First-principles data

With PBEsol, we obtain for orthorhombic YPtAl (space group Pnma, orthorhombic) a ΔE<sub>f</sub> of -1.16 eV/atom.
Calculations on the (010) surface of CaWO4 (space group P2/c) (17.3 Å film) with MGGAC yield a VBM depth below vacuum of 7.51 eV.
With vdW-DF-C09, we obtain for Hg6As3PCl4 (space group P1) a hole eff. mass (directional harmonic avg.) of 0.317 m₀.
Calculations on Sb substituting for As (3-fold site) in Ba2SrIn2As4 (space group P-1) (1 in 16) with HSE06 yield an energy of substitution of 0.32 eV.
Calculations on substitutional silicon on the aluminum site (site 2 of 4) in monoclinic Hf<sub>3</sub>NbAl<sub>8</sub> (space group Cm, monoclinic) (1 in 24) with WC (remark: doubtful: it includes the strain energy of another functional's geometry) yield an energy of substitution of 0.26 eV.
Calculations on Mg2VI6 (space group C2/m) with r2SCAN+D3(BJ) yield an atomic volume of 33.7 Å³/atom.
Calculations on substitutional germanium on the indium site in trigonal InAl<sub>5</sub>Sb<sub>6</sub> (space group P3m1, trigonal) (1 in 4) with LDA (remark: doubtful: it includes the strain energy of another functional's geometry) yield an energy of substitution of 0.98 eV.
With PBEsol, we obtain for a (1 0 0)-oriented surface of tetragonal Ti<sub>2</sub>NiZn<sub>5</sub> (space group I4/mmm, tetragonal) (9.6 Å film) an average nearest-neighbour interatomic distance of 2.556 Å, a geometric slab thickness excluding atomic radii of 7.718 Å and a min. internuclear distance of 2.422 Å.
Calculations on hexagonal Ti<sub>4</sub>CrAlN<sub>2</sub> (space group P-6m2, hexagonal) with HSE06 yield a net spin moment of 0.42 μB/atom.
With LDA, we obtain for a (1 0 0)-oriented surface of tetragonal AgInGeO<sub>4</sub> (space group I-4, tetragonal) (5.4 Å film) a CBM depth below vacuum of 5.95 eV.
Calculations on a neutral vacant potassium site in monoclinic K<sub>2</sub>ZnTe<sub>2</sub> (space group C2/c, monoclinic) (30-atom cell) with HSE06 yield a theoretical maximum bandgap in the neighbourhood of the Fermi energy of 2.885 eV and a theoretical gap between the highest occupied and lowest unoccupied levels of 0.000 eV. In the lab, undoped K2ZnTe2 (Ibam) shows a band gap of 3.0 eV (powder, optical).
Calculations on a (100) film of W3Al8 (about 13 Å thick ({320} on the underlying tetragonal axes), with Co for the outermost Al) with HSE06 yield a density of electronic states g(E) within roughly 0.2 eV on either side of the Fermi level of 0.152 states/eV per atom, a degree of spin polarisation around E<sub>F</sub> of -4.33 % and a largest local magnetic moment (spin contribution) of 1.819 Bohr magnetons.